DFT results

Compound	Space group	System	Method	Remark	Result	expt.
2H-tin disulfide	P$\bar{3}$m1, #164	-3% [11$\bar{2}$0] uniaxial strain	PBE+rVV10L	-	strain energy E$_{s}$ 7.955 meV per atom; uniaxial tensile stress (negative in compression) -3.684 GPa	-
TiCo$_{2}$Nb	P4/mmm, #123	-	PBEsol	not the ground state	ΔH$_{f}$ -0.20 eV atom⁻¹	-
zinc-blende AlAs	F-43m	at 2 GPa	PET-MAD-S 1.6 (machine-learned potential)	-	V/N 22.3 Å^3/atom	AlAs (F-43m) at ambient pressure: volume 22.67 Å³/atom (diffraction)
aluminum niobate	I4$_{1}$/a, #88	-	revPBE	-	CBM effective mass 1.87 m_e	-
Ga$_{5}$Al$_{2}$SbAs$_{6}$	R3m, #160	pressurized to 2 GPa	MACE-MPA-0 (machine-learned potential)	-	V/N 23.8 Å^3/atom	-
hafnium diselenide	-	free-standing 2D crystal	rev-vdW-DF2	doubtful: it includes the strain energy of another functional's geometry	ΔH$_{f}$ -1.29 eV atom⁻¹	-
L10 iron palladium	-	-	PBEsol	-	V/N 13.2 Å^3/atom	-
Ti$_{2}$WAl$_{5}$	Pmm2, #25	-	LDA	-	DOS near E$_{F}$ (about ±0.2 eV) 0.583 states/eV per atom	-
In$_{2}$Ge$_{4}$O$_{11}$	P$\bar{1}$, #2	-	MACE-MPA-0+D3(BJ) (machine-learned potential)	-	lowest zone-center optical phonon frequency (negative if imaginary) -187.8 cm⁻¹	-
NbW$_{2}$Re	P4mm, #99	-	WC	doubtful	avg. Fermi velocity v$_{F}$ 4.536 10⁵ m/s	-
hafnium oxide	C2/m, #12	cell parameters taken from TiO$_{2}$	PBE	-	mean nearest-neighbor separation 1.912 Å; average distance from the Hf site to the atoms in its nearest-neighbour shell 1.985 Å	-
ZrTiNbN$_{3}$	Imm2, #44	under biaxial strain of +0.8% in the (001) plane	RPBE	-	calculated band gap 0.00 eV	-
alpha-gallium phosphate	-	pressurized to 8 GPa	LDA	-	V/N 10.6 Å^3/atom	GaPO4 (P3121) at ambient pressure: volume 12.60 Å³/atom (173 K, diffraction)
GdC2	I4/mmm	-	MACE-MPA-0 (machine-learned potential)	not the ground state	lowest zone-center optical phonon frequency (negative if imaginary) 225.9 cm⁻¹	-
Ag2Cu3	R-3m	+1.12% shear strain between [1-100] and [0001]	PBEsol	-	DOS near E$_{F}$ (about ±0.2 eV) 0.283 states/eV per atom; strain energy E$_{s}$ 0.212 meV per atom; shear component of the stress tensor 0.417 GPa	-
RbTi$_{2}$CP	P4mm, #99	-	PBEsol	without LO-TO splitting	ω$_{max}$(Γ) 588 cm⁻¹	-